Computed values

Crystal; Space group; Case; Theory; Remark; Result; measured
GeSi4C5; I-4m2; +2.4% uniaxial strain along [110]; WC; -; calculated bandgap 1.14 eV; -
cubic BaO3Sn; -; -; LAK; -; atomic volume 14.5 Å³ per atom; volume = 13.87 Å³/atom (diffraction)
AlAs6B5; Pm; biaxially strained by +3% in the (100) plane; GFN1-xTB (tight binding); -; atomic volume 15.1 Å³ per atom; -
HfO4Sn; R-3m; -; PET-OMAD-S (machine-learned potential); -; atomic volume 10.8 Å³ per atom; -
γ-CMo; P-6m2; -; PET-OMat-S (machine-learned potential); -; softest optical mode frequency at q = 0 (negative if unstable) 545.4 cm-1; -
AsCa2; I4/mmm; -; PET-MAD-S 1.6 (machine-learned potential); -; bulk modulus 45 GPa; -
MoS4W; -; atomically thin sheet; Stillinger-Weber (force field); without LO-TO splitting; highest-frequency Γ mode without LO–TO splitting 498 cm-1; -
Ge3Ru8Si; P-6m2; -; PBEsol; doubtful: the average over energy may be far from the value at the Fermi level itself, and can even change the other way; electronic DOS in a window of about ±0.4 eV centered on the Fermi energy 1.241 states/eV per atom; -
NbO6Pb2Sb; Pmm2; -; LDA; doubtful: it includes the strain energy of another functional's geometry; formation enthalpy -1.87 eV atom⁻¹; -
KNaBr2; P-3m1; -; PBEsol; -; calculated minimum direct energy gap 4.100 eV; -
AgCuS; Cmcm; -; MS2; -; calculated bandgap 0.27 eV; AgCuS (room-temperature orthorhombic (beta), Cmc21): band gap = 0.9 eV (optical diffuse reflectance)
GaAl3N4; Cm; -1.5% biaxial strain in the (001) plane; HSE06@PBE; -; calculated bandgap 5.00 eV; Al0.75Ga0.25N (alloy, wurtzite, P63mc): band gap = 5.25 eV (film, 300 K, deep-UV photoluminescence)
ClMg2P; P-4m2; -; PBE; -; calculated bandgap 0.00 eV; -
AlB2SbSc6; P4/mmm; -; PBE; doubtful: it includes the strain energy of another functional's geometry; formation enthalpy -0.54 eV atom⁻¹; -
AlEu10Ga3Ru6; R3; -; PBE+U; -; largest on-site spin moment 6.780 μB; -
WMoTe4; -; sheet; rev-vdW-DF2; -; CBM depth below vacuum 3.16 eV; -
CdS2Zn; R3m; ε_[0001] = -0.8%, uniaxial; PBEsol; -; conduction-band effective mass 0.14 m_0; -
BiInSe3; -; atomically thin sheet, in-plane uniaxial ε = +1.2%, ⊥ shortest lattice translation; LDA; -; ionization potential 6.01 eV; -
Ge3Ni4Si; Pm; biaxially strained by -2% in the (001) plane; PET-OMAD-S (machine-learned potential); -; "strain energy Es 7.251 meV/atom; average in-plane stress (σxx + σyy)/2 (tensile > 0) -4.592 GPa"; -
HfZr2N3; P2/m; +1.5% biaxial strain in the (001) plane, other dimensions held; SevenNet-0 (machine-learned potential); -; "strain energy Es 9.583 meV/atom; average in-plane stress (σxx + σyy)/2 (tensile > 0) 8.205 GPa"; -
AlCu2GaO4; P-3m1; -; PBEsol; -; atomic volume 10.4 Å³ per atom; -
CrN; P-6m2; -; WC; -; "electronic DOS in a window of about ±0.2 eV centered on the Fermi energy 0.701 states/eV per atom; Fermi-surface average of vF 3.337 10⁵ m/s"; -
NiSi2; I4/mcm; +1.6% biaxial strain in the (001) plane; LDA; -; "electronic DOS in a window of about ±0.2 eV centered on the Fermi energy 0.334 states/eV per atom; strain energy Es 7.494 meV/atom; average in-plane stress (σxx + σyy)/2 (tensile > 0) 5.997 GPa"; -
Mg3O4Zn; R-3m; ε_[11-20] = -0.5%, uniaxial; PBE+D3(BJ); -; calculated minimum direct energy gap 3.348 eV; -